r2SCAN+rVV10 predicts that NpI₃ (Cmcm, No. 63) has a crystal density of 6.79 g/cc, an energy above the convex hull of competing phases of -285 meV/atom and a cohesive energy (E_coh) of 3.74 eV atom⁻¹. As measured, it has a density of 6.82 g/cm³ (298 K).

r2SCAN meta-GGA predicts that the Hᵢ defect in GaN has a single-atom hydrogen binding energy in the host of -2.72 eV, an excess volume of the cell with one added H atom over the pristine cell of 9.3 Å³ and a M_tot(host cell + one H atom) − M_tot(host cell) of 0.97 μB.

r2SCAN meta-GGA gives Sr₂AgGe₃ (Fmmm, No. 69) a compression modulus of 54 GPa.

DFT (PBEsol) predicts that an isolated Co solute atom in W₇Mo (R3̄m, No. 166) has an enthalpy of solution of Co of 1.06 eV, a cobalt solution energy E_sol at saturation of 1.24 eV and a V(cell with one Co solute) − V(pristine cell) of -3.9 Å³.

r2SCAN meta-GGA gives the (013) face of ZrVMo (Imma, No. 74) a vacuum work function of 3.80 eV.

r2SCAN meta-GGA gives the (010) face of Y₈P₃S₄ (C2/m, No. 12) an Ead (intact NH₃, r2SCAN) of -0.91 eV.

r2SCAN meta-GGA predicts that the (010) surface of HfZnAl (Imma) has a vacuum work function of 4.37 eV.

r2SCAN meta-GGA predicts that the (310) face of CoBe (Pm3̄m, No. 221) has a vacuum work function of 4.34 eV.

r2SCAN meta-GGA gives Y₂ZrCo₂ (Immm, No. 71) a site magnetic moment (max.) of 0.80 μB, a volume magnetization μ0M of 0.00 T, a magnitude of the spin polarisation of the Fermi-level density of states of 0.00 % and a FM stabilisation energy against the most favourable competing order of -9 meV per magnetic atom.

HSE06 hybrid DFT predicts that PbLaO₂Cl (I4mm, No. 107) has a calculated direct band gap of 4.43 eV.

HSE06 hybrid DFT predicts that Ruddlesden–Popper Ca₃Mn₂O₇ (Cmc2₁, No. 36) has a magnetization M of 0.00 μB per atom.

r2SCAN+rVV10 gives the (101) face of CuZn₂GaTe₄ (I4̄2m, No. 121) a surface energy γ of 0.58 J/m^2.

RPBE predicts that the (210) face of ZrPtSi (Pnma, No. 62) (slab: large) has a DFT (RPBE) adsorption energy for H* of -0.35 eV, a *CO adsorption energy ΔE from RPBE of -1.025 eV and a RPBE-calculated ΔE_ads(H) − ΔE_ads(CO) of 0.68 eV.

r2SCAN meta-GGA predicts that Hg₁₆Cd₁₅MoO₁₆Se₁₆ (P1, No. 1) has a shear modulus of 13 GPa and a Young's modulus E of 35 GPa.

r2SCAN+rVV10 predicts that orthorhombic PdSe2 (Pbca) has a volume per atom of 21.9 Å^3/atom. Measurements on it find a volume of 21.20 Å³/atom (diffraction).

r2SCAN meta-GGA predicts that CaRuO4 (P-1) has a shear modulus of 40 GPa and a Young's modulus E of 105 GPa.

r2SCAN+rVV10 predicts that YCuTe₂ (P2/m, No. 10) has a volume per atom of 27.6 Å^3/atom.

r2SCAN meta-GGA gives HfFeAs (Pnma, No. 62) a site magnetic moment (max.) of 2.47 μB, a volume magnetization μ0M of 0.00 T, a magnitude of the spin polarisation of the Fermi-level density of states of 0.00 % and a FM stabilisation energy against the most favourable competing order of -32 meV per magnetic atom.

r2SCAN meta-GGA predicts that the (011̄2) face of Y₂Co₃Si (R3̄m, No. 166) has a vacuum work function of 3.15 eV.

r2SCAN meta-GGA predicts that HgGa₂O₄ (Fd3̄m, No. 227) has a magnetization M of 0.00 μB per atom.

HSE06 hybrid DFT gives YSb₃Te₆ (P2₁/m, No. 11) a calculated direct band gap of 0.77 eV and a calculated energy gap including spin-orbit interaction of 0.54 eV.

r2SCAN meta-GGA gives Zn₅TeSe₄ (I4̄m2, No. 119) a r2SCAN-calculated ε_inf of 6.73.

r2SCAN+U predicts that the (100) face of GdVO₄ (I4₁/amd, No. 141) has an Ead of H₂O on a metal(loid) cation of -0.83 eV, an Ead of NH₃ on a metal(loid) cation of -0.93 eV and a cation-site adsorption energy of H₂O relative to that of NH₃ of 0.10 eV.

r2SCAN meta-GGA gives the Hᵢ defect in Ti₃MoGa₂ (P3̄m1, No. 164) a single-atom hydrogen binding energy in the host of -0.32 eV, an excess volume of the cell with one added H atom over the pristine cell of 3.1 Å³ and a M_tot(host cell + one H atom) − M_tot(host cell) of 0.00 μB.

Boltzmann equation in PET-MAD, on a structure that the potential relaxed and DFT didn't predicts that SbSiTe₃ (R3̄, No. 148) (temperature: 300) has a relative coherence contribution to the lattice thermal conductivity at 300 K (BTE, machine-learned potential) of 3.46 %, a four-phonon scattering fraction for heat-carrying phonons at 300 K (BTE, MLIP) of 6.7 %, a Λ50 at 300 K (phonon BTE, MLIP) of 38.0 nm, a κL along a at 300 K (MLIP, BTE) of 3.69 W/mK, a lattice thermal conductivity along the b axis at 300 K from the Boltzmann transport equation with a machine-learning potential of 3.69 W/mK and a c-axis lattice thermal conductivity at 300 K from the Boltzmann transport equation with a machine-learned potential of 0.79 W/mK. In experiments on it, the thermal conductivity is 1 W/(m K) (polycrystal, 310 K, less the electrons' part).

the study of a defect (r2SCAN, against HSE06's band edges) predicts that the Niᵢ defect in rhombohedral LaAlO₃ has an E_f(defect) at EF = (EV + EC)/2 for the most favorable chemical potentials of 4.24 eV and a midgap interstitial formation energy E_form relative to the elemental phase of 4.24 eV.

r2SCAN+rVV10 gives the (103) face of Li₂ZnSnS₄ (I4̄2m, No. 121) a surface energy γ of 0.76 J/m^2.

r2SCAN meta-GGA predicts that Y₁₂Cu₅Bi (Immm, No. 71) has an E_f of -0.24 eV atom⁻¹.

r2SCAN meta-GGA predicts that Zr₅Pb₃S (P6₃/mcm, No. 193) has a compression modulus of 114 GPa.

r2SCAN+rVV10 gives Hg₂CdO₂(SeO₄) (P1̄, No. 2) a crystal density of 7.53 g/cc, an energy above the convex hull of competing phases of -22 meV/atom and a cohesive energy (E_coh) of 3.08 eV atom⁻¹.

r2SCAN meta-GGA predicts that the (211) face of Sr₃CdO (Pm3̄m, No. 221) has a surface energy γ of 0.57 J/m^2.

DFT (PBEsol) gives KMgSb (P4/nmm, No. 129) a magnetization M of 0.00 μB per atom.